DFT results

Task: estimate the PET-MAD-S 1.6 (machine-learned potential) result for AgAl₃As₂Te₂ in P-4m2.
Answer: lowest optical phonon at the zone centre (negative if imaginary) 34.45 cm⁻¹, mean lattice thermal conductivity at 300 K 3.463 W/(m K), lattice thermal conductivity across the c axis at 300 K 4.461 W/(m K), lattice thermal conductivity along the c axis at 300 K 1.468 W/(m K) and mean lattice thermal conductivity at 300 K with a single isotope of each element 3.491 W/(m K)

Task: estimate the HSE06 result for In2PdNi in P4/mmm (+2.25% shear strain between [001] and [100]).
Answer: lowest optical phonon at the zone centre (negative if imaginary) 57.24 cm⁻¹

Task: estimate the LDA result for Ni8Al3B in P422.
Answer: formation energy -0.23 eV per atom

Task: estimate the r2SCAN result for In2Al2N3Sb in Pm (+3% biaxial strain in the (100) plane, other dimensions held).
Answer: lowest optical phonon at the zone centre (negative if imaginary) 64.99 cm⁻¹

Q: What does r2SCAN give for ZrVW in Imma?
A: The volume is 17.5 Å³ per atom.

Task: estimate the PBEsol result for Sr₂Ag₂AsPO₈ in Amm2 (uniaxially strained by -1% along [010]).
Answer: volume 14.3 Å³ per atom

Q: What does HSE06 give for W₃TiC₄ in Cmm2?
A: The formation energy is -0.14 eV per atom.

Q: What does PBEsol give for Cr3PtN in Pm-3m?
A: The volume is 10.9 Å³ per atom.

Task: estimate the mBEEF result for Ba₂HgS₂Br₂ in C2/m.
Answer: formation energy -1.88 eV per atom

Task: estimate the r2SCAN result for ordered Ga₀.₄Al₀.₆N in R3m (2 GPa) (remark: without LO-TO splitting).
Answer: highest zone-center phonon 862 cm⁻¹

Task: estimate the DD-PBE0 result for SrB₂SiO₆ in R-3 (same cell size and shape as CaB₂SiO₆).
Answer: calculated smallest direct gap 9.488 eV

Q: What does r2SCAN give for Rh₂NiAl in P4/mmm?
A: The volume is 12.7 Å³ per atom.

Q: What does SCAN+rVV10 give for IrRh₂Zn in I-4m2?
A: The density of states within about 0.2 eV of the Fermi level is 0.597 states/eV per atom and the mean Fermi velocity is 4.231 10⁵ m/s.

Q: What does PBEsol+D3(BJ) give for AlSiO₃ in P-31m (remark: doubtful: it includes the strain energy of another functional's geometry)?
A: The formation energy is -2.67 eV per atom.

Q: What does r2SCAN give for VB₃ in C2/m?
A: The phonon-limited resistivity at 300 K is 14.3 μΩ cm.

Task: estimate the LDA (VWN) result for V₂Mo in I4/mmm.
Answer: density of states within about 0.2 eV of the Fermi level 1.182 states/eV per atom and mean Fermi velocity 4.035 10⁵ m/s

Q: What does HSE06 give for scheelite-type YAsO₄ in I4₁/a (remark: without LO-TO splitting)?
A: The highest zone-center phonon is 846 cm⁻¹.
Measurements on YAsO4 (I41/amd) find a highest zone-centre phonon of 888 cm⁻¹ (powder, Raman).

Q: What does PBEsol give for In₃AlN₃P in Cm?
A: The lowest optical phonon at the zone centre (negative if imaginary) is 98.97 cm⁻¹.

Task: estimate the PET-OMat-S (machine-learned potential) result for Ag₄CaAs₂ in R-3m.
Answer: lowest optical phonon at the zone centre (negative if imaginary) 48.57 cm⁻¹

Task: estimate the rVV10 result for Hf3NbS8 in P-3m1 (remark: without LO-TO splitting).
Answer: highest zone-center phonon 329 cm⁻¹

Q: What does revPBE0 give for Ga2AlNP2 in I-4m2 (-1.5% uniaxial strain along [001])?
A: The calculated band gap is 2.38 eV.

Q: What does LDA give for MgCd₂S₂Se in Imm2 (3 GPa)?
A: The volume is 23.4 Å³ per atom.

Q: What does PBEsol give for CuAuAgIn in I-4m2 (same cell size and shape as PdAuAgIn)?
A: The density of states within about 0.2 eV of the Fermi level is 0.303 states/eV per atom and the mean Fermi velocity is 11.91 10⁵ m/s.

Task: estimate the SevenNet-0 (machine-learned potential) result for SnAu₂Sb in Pm.
Answer: lowest optical phonon at the zone centre (negative if imaginary) 26.80 cm⁻¹